* Hf2TiS6 (P-3m1), -2% biaxial strain in the (0001) plane: r²SCAN+D3(BJ) volume 20.6 Å³ per atom
* strontium telluride (SrTe) (P6_3/mmc), at 4.5 GPa: PET-MAD-S 1.6 (machine-learned potential) (remark: without LO-TO splitting) highest zone-center phonon frequency 182 cm⁻¹
* MgPt6Zn (Fm-3m): SG4 (remark: without LO-TO splitting) highest zone-center phonon frequency 300 cm⁻¹
* L12 Pd3Cu: vdW-DF2 lowest optical phonon at the zone centre (negative if imaginary) 116.6 cm⁻¹
* Hf2Ge2SeS (P4mm): DFT-PBEsol formation energy -1.09 eV per atom
* TiAl2Si (Cmcm): SCAN+rVV10 density of states within about 0.2 eV of the Fermi level 0.293 states/eV per atom
* V4Cr (R-3m), at 12 GPa: hybrid DFT (HSE06) (remark: without LO-TO splitting) highest zone-center phonon frequency 318 cm⁻¹
* ZnCdSSe (Cm): Stillinger-Weber (force field) volume 23.8 Å³ per atom
* Cu3Au-type MnNi3, -2% uniaxial strain along [110]: MEAM (force field) volume 11.2 Å³ per atom [lab value: unstrained MnNi3 (Pm-3m): volume = 11.60 Å³/atom (diffraction)]
* L12 VPt3, +3% uniaxial strain along [001]: CHGNet 0.3.0 (machine-learned potential) energy relative to the unstrained cell 2.629 meV/atom, uniaxial stress, positive in tension 1.778 GPa
* CeFeGe3 (I4mm), +2% uniaxial strain along [001]: DFT-PBEsol volume 17.7 Å³ per atom
* B2 cobalt aluminide: DFT (LDA) density of states within about 0.2 eV of the Fermi level 0.506 states/eV per atom, mean Fermi velocity 3.103 10⁵ m/s
* TaFe3Ni2 (Fmm2): SevenNet-l3i5 (machine-learned potential) (remark: doubtful: it relaxed to a cell whose proportions differ from the given one's by over 8%) shear modulus (Hill average) 43.90 GPa, Young's modulus (Hill average) 123.2 GPa, Poisson's ratio (Hill average) 0.403, longitudinal speed of sound in a polycrystal 5.188 km/s, transverse speed of sound in a polycrystal 2.095 km/s, elastic Debye temperature 301.2 K
* TaNb3As2P2 (Cm), -2.4% biaxial strain in the (001) plane: DFT-PBEsol energy relative to the unstrained cell 17.92 meV/atom, mean in-plane stress, positive in tension -7.573 GPa
* aluminum oxide (Al2O3) (P6_3/mmc), at 12 GPa: DD-r²SCANH calculated smallest direct gap 8.536 eV [lab value: Al2O3 (α (sapphire), R-3c) at ambient pressure: band gap = 8.8 eV]
* Hf2TaNi (P4/mmm): DFT-PBEsol (remark: without LO-TO splitting) highest zone-center phonon frequency 179 cm⁻¹
* CsCuTe (P63/mmc): PET-OMat-S+D3(BJ) (machine-learned potential) shear modulus (Hill average) 19.06 GPa, Young's modulus (Hill average) 47.12 GPa, elastic constant C11 68.89 GPa, elastic constant C12 23.35 GPa, elastic constant C13 11.59 GPa, elastic constant C33 45.96 GPa
* Na2Li2BaP2 (R-3m): PET-MAD-S 1.6 (machine-learned potential) (remark: without LO-TO splitting) highest zone-center phonon frequency 346 cm⁻¹
* Ir3CuAl4 (P4/mmm): DFT-PBEsol bulk modulus 211 GPa
* HfZrGe2O8 (I-4m2), +3% biaxial strain in the (100) plane, other dimensions held: HSE06+BSE refractive index at 589 nm with excitons 2.109
* InGaAl2P4 (I-4): BLYP highest zone-centre vibration of the computed cell 412.3 cm⁻¹, energy of mixing from InAlP2 and GaAlP2 in the I-42d structure 8.163 meV/atom
* In2Al2NP3 (Amm2), -4.5% biaxial strain in the (001) plane, other dimensions held: MACE-MPA-0+D3(BJ) (machine-learned potential) (remark: without LO-TO splitting) highest zone-center phonon frequency 680 cm⁻¹
* MgZn2O3 (I4/mmm), +1.5% biaxial strain in the (001) plane: PBEsol on HSE06 bands + spin-orbit coupling electron mobility at 300 K (mean over directions) 278.8 cm²/(V s), electron mobility at 300 K (in the strained plane, on average) 278.1 cm²/(V s), electron mobility at 300 K (normal to the strained plane) 280.1 cm²/(V s)
* CaTlSbBr2Cl4 (C2), +3% uniaxial strain along [001], other dimensions held: DFT (r2SCAN) mean distance to the nearest neighbour 2.780 Å, shortest distance from Sb to its first shell of neighbours 2.668 Å, longest distance from Sb to its first shell of neighbours 2.827 Å
* Hf3Ge3N8 (R-3m), -3% biaxial strain in the (11-20) plane: SevenNet-0 (machine-learned potential) volume 11.5 Å³ per atom
* Hf2TaSe3Te3 (P3m1), -4.5% biaxial strain in the (0001) plane: r²SCAN+D3(BJ) lattice constant a 3.585 Å, lattice constant c 20.03 Å, density 8.623 g/cm³, mean distance to the nearest neighbour 2.704 Å, shortest distance from Se to its first shell of neighbours 2.593 Å, longest distance from Se to its first shell of neighbours 2.635 Å
* TiNbVBi (I4/mmm), +0.5% biaxial strain in the (100) plane: DFT (r2SCAN) density of states within about 0.2 eV of the Fermi level 0.709 states/eV per atom, energy relative to the unstrained cell 0.612 meV/atom, mean in-plane stress, positive in tension 1.152 GPa
* B4PAsSb2 (Amm2): DFT-PBEsol formation energy 0.16 eV per atom
* rock-salt HfC (Fm-3m): DFT-PBEsol (remark: without LO-TO splitting) highest zone-center phonon frequency 453 cm⁻¹
* Au2SbTe (P-6m2), on the lattice of Cu2SbTe: hybrid DFT (HSE06) density of states within about 0.2 eV of the Fermi level 0.328 states/eV per atom
* cubic Mn2RuSn (F-43m): hybrid DFT (HSE06) net magnetic moment 2.04 μB per atom
* BaCdOS (P63mc): DFT (r2SCAN) lowest optical phonon at the zone centre (negative if imaginary) 46.96 cm⁻¹, mean lattice thermal conductivity at 300 K 4.158 W/(m K), lattice thermal conductivity across the c axis at 300 K 4.544 W/(m K), lattice thermal conductivity along the c axis at 300 K 3.387 W/(m K), mean lattice thermal conductivity at 300 K with a single isotope of each element 4.204 W/(m K)